N6 Ti1 V2 W3 in Imm2
functional: MACE-MPA-0 (machine-learned potential)
atomic volume: 9 Å3/atom

Ga2BAs3 in P3m1, +3.6% biaxial strain in the (10-10) plane
functional: PET-MAD-S 1.6 (machine-learned potential)
atomic volume: 21 Å3/atom

alpha-cristobalite silicon dioxide in P4₁2₁2
functional: PET-MAD-S 1.6+D3(BJ) (machine-learned potential)
atomic volume: 14 Å3/atom
expt.: volume 14.11 Å³/atom (10 K, diffraction)

Mn3Co6Ga2Ge in P-3m1, -3% uniaxial strain along [11-20]
functional: DFT (PBE)
atomic volume: 12 Å3/atom

hexagonal close-packed rhenium
functional: DFT (PBE)
atomic volume: 15 Å3/atom
expt.: volume 14.71 Å³/atom (diffraction)

B8 N7 P1 in Pm, [010] axis strained uniaxially by -1.6%
functional: PET-MAD-S 1.6 (machine-learned potential)
atomic volume: 6 Å3/atom

LuGaYN3 in Imm2, at 6 GPa
functional: PET-OMat-S (machine-learned potential)
atomic volume: 12 Å3/atom

Pd2Si in P63/mmc, at 3 GPa
functional: AM05
atomic volume: 14 Å3/atom
expt.: Pd2Si (P-62m) at ambient pressure: volume 13.94 Å³/atom (diffraction)

titania (TiO₂) in P6₂22
functional: GFN1-xTB (tight binding)
atomic volume: 17 Å3/atom
expt.: TiO2 (P42/mnm): volume 10.41 Å³/atom (diffraction)

Ge1 O8 Ti2 Zr1 in P2, [010] axis strained uniaxially by +1.5%
functional: PET-OMat-S (machine-learned potential)
atomic volume: 12 Å3/atom

C5 Si4 Ta1 in Cm
functional: DFT (PBE)
atomic volume: 11 Å3/atom

NbVN2 in P3m1, +1% biaxial strain in the (0001) plane
functional: PET-OMAD-S (machine-learned potential)
atomic volume: 10 Å3/atom

C1 Si5 in I4̄m2, [001] axis strained uniaxially by +1%
functional: PET-MAD-S 1.6 (machine-learned potential)
atomic volume: 16 Å3/atom

Li2 O1 Se1 Zn1 in P4/mmm
functional: DFT (PBE)
atomic volume: 13 Å3/atom

Si7 Sn1 in R3m
functional: PET-OMat-S (machine-learned potential)
atomic volume: 22 Å3/atom

K2NiF4-type Sr₂VO₄
functional: MACE-MPA-0 (machine-learned potential)
atomic volume: 14 Å3/atom
expt.: volume 13.22 Å³/atom (diffraction)

rock-salt TiN in Fm-3m, +1.6% uniaxial strain along [111]
functional: MEAM (force field)
atomic volume: 10 Å3/atom
expt.: unstrained TiN (Fm-3m): volume 9.51 Å³/atom (diffraction)

Ni1 Si4 Ti1 in F222, pressurized to 20 GPa
functional: DFT (PBEsol)
atomic volume: 12 Å3/atom

zirconium(IV) sulfide (ZrS₂) in Fm3̄m
functional: GFN1-xTB (tight binding)
atomic volume: 20 Å3/atom

Cu4 Ge1 In1 in P6̄m2
functional: PET-MAD-S 1.6 (machine-learned potential)
atomic volume: 14 Å3/atom

Ni1 Ti2 Zn1 in P4/mmm
functional: DFT (PBE)
atomic volume: 15 Å3/atom

copper(I) oxide (Cu₂O) in Pn3̄m, +3% isotropic strain within the (111) plane
functional: PET-MAD-S 1.6 (machine-learned potential)
atomic volume: 13 Å3/atom
expt.: unstrained Cu2O (Pn-3m): volume 12.96 Å³/atom (diffraction)

Ba2 Co4 Mg17 in I4̄2m
functional: DFT (PBE)
atomic volume: 22 Å3/atom

In4 S2 Se1 Te1 in P3m1, -3% isotropic strain within the (0001) plane
functional: PBE+D3(BJ)
atomic volume: 28 Å3/atom